First-principles data

| Formula | Space group | System | Functional | Remark | Result | experiment |
|---|---|---|---|---|---|---|
| HfPtS4 | P2/m | +2.4% biaxial strain in the (100) plane, other dimensions held | rev-vdW-DF2 | - | energy relative to the unstrained structure 10.53 meV per atom; ⟨σ∥⟩ (tension positive) 3.504 GPa | - |
| ordered In₀.₅Al₁.₅O₃ | Cm | ε_biax = +1.6% in the (010) plane | r2SCAN | - | longest O–neighbour distance in the first coordination sphere 2.190 Å; strain component in the direction normal to (010) -0.844 % | - |
| Al₃P₂As | Imm2 | - | PBEsol+D3(BJ) | - | calculated energy gap 1.3 eV | - |
| Ta₃Mo₅ | Pmmm | ε_biax = -3% in the (010) plane | r2SCAN | - | a 3.112 Å; cell length b 4.639 Å; lattice constant c 8.856 Å; crystal density 13.28 g/cc; mean nearest-neighbor separation 2.691 Å; shortest Ta nearest-neighbour distance 2.655 Å | - |
| ordered TaAs₀.₅P₀.₅ | Imm2 | [100] axis strained uniaxially by +2.25% | PBEsol | - | calculated energy gap 0.0 eV | - |
| suredaite (PbSnS₃) | - | - | PBE | - | volume per atom 25 Å³ per atom | - |
| BiSbO4 | Cmmm | +2.4% uniaxial strain along [001] | PBE | without LO-TO splitting | highest-frequency Γ mode without LO–TO splitting 659 cm-1 | unstrained BiSbO4 (C2/c): highest zone-centre phonon 783 cm⁻¹ (powder, Raman) |
| ScAl3B2N6 | P3m1 | at 8 GPa | PBE | - | volume per atom 9 Å³ per atom | - |
| Nb₂SeC | Imm2 | - | PBE | - | DOS(EF) 0.222 states/eV per atom; average electron speed at the Fermi level 3.613 10⁵ m/s | - |
| GaAlN2 | R-3m | on the lattice of ScAlN2 | rev-vdW-DF2 | - | calculated direct gap Eg,dir 1.755 eV | - |
| SrCd₂Sb₂ | P3̄m1 | ε_biax = +1.5% in the (101̄0) plane | PBE | - | lattice constant c 8.013 Å; crystal density 5.760 g/cc; mean nearest-neighbor separation 3.014 Å; shortest Sb nearest-neighbour distance 2.914 Å; longest Sb–neighbour distance in the first coordination sphere 3.439 Å; strain component in the direction normal to (101̄0) -0.978 % | unstrained SrCd2Sb2 (P-3m1): a = 4.709, c = 7.822 Å (diffraction) |
| Sn7Ge3Si6 | Pm | -1.5% biaxial strain in the (010) plane | r2SCAN | - | volume per atom 26 Å³ per atom | - |
| Sc₃GaO₆ | R3 | - | PW91 | doubtful: it includes the strain energy of another functional's geometry | enthalpy of formation -3.1 eV/atom | - |
| KScZr₂O₆ | Amm2 | - | LAK | - | direction-averaged hole mass mh (harmonic mean) 1.857 m0 | - |
| Ta₂NbC₃ | P6̄2m | cell parameters taken from Ta₂NbN₃ | PBEsol | - | average DOS within approximately ±0.2 eV of the Fermi level 0.612 states/eV per atom | - |
| Al3PAs2 | P3m1 | +1% biaxial strain in the (0001) plane, other dimensions held | PBEsol | - | minimum optical phonon frequency ω_min at the Γ point (imaginary modes negative) 66.56 cm-1; mean clamped-ion dielectric constant 9.199 | - |
| Fe₃Ni₃O₈ | Imm2 | [001] axis strained uniaxially by -0.8% | LDA | doubtful | magnetic moment 0.4 μB/atom | - |
| SrAl₆HfO₁₂ | C2 | ε_biax = +1.5% in the (001) plane | SevenNet-l3i5+D3(BJ) (machine-learned potential) | - | volume per atom 12 Å³ per atom | - |
| VGe₃ | Pm3̄n | [111] axis strained uniaxially by -1.5% | PBEsol | - | magnetic moment 0.4 μB/atom | - |
| WGeO₄ | Pnna | - | r2SCAN | - | a 5.548 Å; cell length b 11.42 Å; lattice constant c 4.988 Å; crystal density 6.736 g/cc; mean nearest-neighbor separation 1.866 Å; shortest W nearest-neighbour distance 1.808 Å | - |
| ScInNb₂S₄Se₄ | - | 2D slab, ε_biax = +4% in plane | PBEsol | doubtful | ionization potential 5.7 eV | - |
| ZnSnS₂ | P4mm | - | rev-vdW-DF2 | - | volume per atom 23 Å³ per atom | - |
| La2TiRuO6 | P4/mmm | - | LDA | - | enthalpy of formation -3.1 eV/atom | - |
| Pb₂BiTaO₆ | Amm2 | - | vdW-DF | - | calculated energy gap 2.0 eV | - |